When HfSiO4 (space group P21/c, #14) is calculated with PBEsol+U, the volume per atom is 10.0 A^3/atom. In experiments on HfSiO4 (I41/amd), the volume is 10.73 Å³/atom (diffraction).

We ran HSE06@PBE on GeSiO4 (space group Cmmm, #65) ((001)-plane biaxial strain: +0.8%) and found that its computed smallest valence-to-conduction band gap at the same k-point is 4.934 eV.

We ran DFT-PBE on MoTiN2 (space group R-3m) (on the lattice of ZrTiN2) and found that its density of states N(E) averaged over approximately E_F ± 0.2 eV is 0.645 states/eV per atom and its mean Fermi velocity ⟨v_F⟩ is 4.687 10⁵ m/s.

When InGa2BP4 (space group P3m1, #156) is calculated with PET-OMat-S (machine-learned potential), the enthalpy of formation is -0.11 eV/atom.